Computed values

[GGA-PBE] W2CoB2 in Immm: unit-cell parameter a = 3.188 Å, cell parameter along the b axis = 4.568 Å, unit cell dimension c = 7.107 Å, density ρ = 14.39 g/cm³, mean nearest-neighbour distance = 2.103 Å, mean nearest-neighbour (NN) distance of cobalt for a coordination number of 4 = 2.085 Å; vs lab value: a = 3.177 Å (quoted experimental cell, on the paper's own axes)